Simulation summary

Ba3Sc2Cu2O5S2 in I4/mmm, uniaxial [001] strain of -1.5% by r2SCAN meta-GGA -> cell parameter a 4.152 angstrom, c-axis lattice parameter 26.84 angstrom, ρ_calc 5.548 g/cc, mean nearest-neighbor separation 2.308 angstrom, shortest bond length from Sc to its first coordination sphere 1.975 angstrom, longest Sc–neighbour distance in the first coordination sphere 2.093 angstrom [experiment: unstrained Ba3Sc2Cu2O5S2 (I4/mmm): a = 4.146 Å (powder XRD)]
InBN2 in P-4m2 by DFT (PBEsol) (remark: doubtful) -> relative permittivity εr (electronic contribution, averaged over directions) 8.267, long-wavelength index of refraction (isotropic average) 2.875